DFT results

Experimentally, unstrained MnTe (P63/mmc) has a volume of 25.20 Å³/atom (diffraction). Within r²SCAN, manganese telluride [F-43m] (-0.75% (111) biaxial strain) is found to have an atomic volume of 32.2 Å³ per atom. Within GGA-PBEsol, Ni2Pd2Co4Fe11Mn [I4mm] is found to have an atomic volume of 11.5 Å³ per atom. In experiments on C8H4N2 (P21/c), the volume is 11.77 Å³/atom (293 K, diffraction). Within HSE06+D3, C8H4N2 [P21/c] is found to have an atomic volume of 11.4 Å³ per atom. Within GGA-PBEsol, pyrite-type GeN2 is found to have an atomic volume of 8.6 Å³ per atom. V3Ta4 [P6/mmm] was studied in HSE, where its atomic volume equals 16.1 Å³ per atom. Within r²SCAN, PtCoRuV [Pmmm] is found to have an atomic volume of 12.8 Å³ per atom. Within HSE, Li4IrO4 [I4/m] (remark: not the ground state) is found to have an atomic volume of 10.5 Å³ per atom. Within PET-OMAD-S (machine-learned potential), CuLuBaTe3 [Cmcm] is found to have an atomic volume of 29.5 Å³ per atom.